Calculations on a sheet of BaBi2Te4 with PBE0@PBE yield an electron affinity of 4.17 eV.
Calculations on sodalite-type magnesium oxide (under biaxial strain of -3% in the (001) plane) with DFT-PBE yield a theoretical lowest direct bandgap of 2.772 eV. As measured, unstrained MgO (magnesia, Fm-3m) has a band gap of 7.8 eV.
With DFT-r2SCAN, we obtain for L11 NiCu a DOS near EF (about ±0.2 eV) of 0.795 states/eV per atom and a Fermi-surface average of vF of 3.748 10⁵ m/s.
With GLLB-SC, we obtain for Zn₂SO (No. 8) (strained +3% in shear between [001] and [100]) an electron band mass of 0.21 m₀.
Calculations on ZrPdSi₄ (No. 38) with DFT-PBE yield a DOS near EF (about ±0.2 eV) of 0.508 states/eV per atom.
With rigid-ion Morse (force field), we obtain for magnesium metasilicate ilmenite a GH of 76.77 GPa, an aggregate Young's modulus Y (VRH) of 202.9 GPa, an elastic modulus C11 of 361.7 GPa, an elastic modulus C12 of 154.0 GPa, an elastic modulus C13 of 81.90 GPa and an elastic modulus C33 of 353.9 GPa. In the lab, MgSiO3 (R-3) shows a shear modulus of 132 GPa (ilmenite, 298 K, Voigt-Reuss-Hill average), a C11 of 472 GPa (ilmenite, single crystal), a C12 of 168 GPa (ilmenite, single crystal), a C13 of 70 GPa (ilmenite, single crystal) and a C33 of 382 GPa (ilmenite, single crystal). In the lab, MgSiO3 (phase not stated) shows a Young's modulus of 90 GPa (ceramic).
With AM05, we obtain for BaPbZr₂O₆ (No. 38) (+4.5% (001) biaxial strain, out-of-plane dimension fixed) an electron band mass of 0.86 m₀.
With PBE+D3(BJ), we obtain for cadmium chloride (No. 166) a theoretical energy band gap of 3.43 eV. As measured, CdCl2 (R-3m) has a band gap of 6.4 eV (single crystal, near-normal-incidence reflectance).
With DFT-PBEsol, we obtain for ordered Cd₀.₅Hg₀.₅S (No. 115) (under biaxial strain of -0.75% in the (001) plane) a relative change in the (001) interplanar spacing of 1.107 %.
With PET-OMat-S (machine-learned potential), we obtain for ZrW₃Si₄ (No. 25) (remark: doubtful: it relaxed to a cell whose proportions differ from the given one's by over 8%) a GH of 69.51 GPa, an aggregate Young's modulus Y (VRH) of 184.8 GPa, a Poisson's ratio νH in the Hill approximation of 0.329, a polycrystalline P-wave velocity of 5.268 km/s, a polycrystalline transverse sound velocity of 2.658 km/s and a Debye temperature from elastic constants of 352.6 K.
Calculations on Cd6TeS3Se2 (Cm) (+0.5% biaxial strain in the (001) plane) with MACE-MPA-0 (machine-learned potential) yield a strain energy Es of 0.253 meV per atom and a mean in-plane stress (negative in compression) of 0.278 GPa.
With DFT-PBE, we obtain for gallium arsenide (No. 194) a DOS near EF (about ±0.2 eV) of 0.445 states/eV per atom, a Fermi-surface average of vF of 8.481 10⁵ m/s and a ΔE relative to the WZ phase of 323.4 meV per atom.
Calculations on ordered Hf₀.₂₅Zr₀.₇₅O₂ (No. 21) with DFT-PBE yield a V/N of 14.5 A^3/atom.
Calculations on In₂Ga₂N₃As (No. 160) with DFT-PBEsol yield a V/N of 15.9 A^3/atom.
Calculations on Ge3Si5 (Cm) (-0.75% uniaxial strain along [100]) with DFT-PBEsol (remark: without LO-TO splitting) yield a highest optical phonon frequency at Γ of 488 cm-1.
With DFT-r2SCAN, we obtain for a two-dimensional (2D) nanosheet of ordered GaTe₀.₅Se₀.₅ (uniaxial strain εyy = +1%, y in-plane and ⊥ shortest lattice vector) a mean NN distance of 2.506 Å, a thickness d from the bottommost to the topmost atom of 4.830 Å, a minimum distance from Te to its nearest neighbors of 2.631 Å, a longest Te bond length in the first coordination shell of 2.637 Å and a transverse in-plane strain ε_trans of -0.212 %.
Calculations on zirconium silicate (No. 65) (under 6 GPa pressure) with HSE06@PBE yield a theoretical lowest direct bandgap of 3.386 eV.
Calculations on In₂NP (No. 156) (under 1.5 GPa pressure) with DFT (LDA) yield a V/N of 19.3 A^3/atom.
With AM05, we obtain for Ba₆In₂NF (No. 225) (uniaxial strain ∥ [001]: -1.2%) a DOS near EF (about ±0.2 eV) of 0.886 states/eV per atom.
With GW (G0W0 from PBE), we obtain for ordered CaZr₀.₅Ti₀.₅O₃ (No. 38) a theoretical energy band gap of 4.71 eV.
With HSE06@PBE, we obtain for RbAsF6 (R-3) a theoretical energy band gap of 8.18 eV.
Calculations on ordered HfS₀.₅Se₁.₅ (No. 156) (under biaxial strain of -0.5% in the (0001) plane) with PBE+D3(BJ) yield a V/N of 23.4 A^3/atom.
With DFT-PBEsol, we obtain for FeCoNi₂ (No. 51) (under biaxial strain of -1.6% in the (001) plane) a V/N of 10.3 A^3/atom.
Calculations on In2Ga2NSb3 (R3m) with revPBE yield a theoretical energy band gap of 0.00 eV.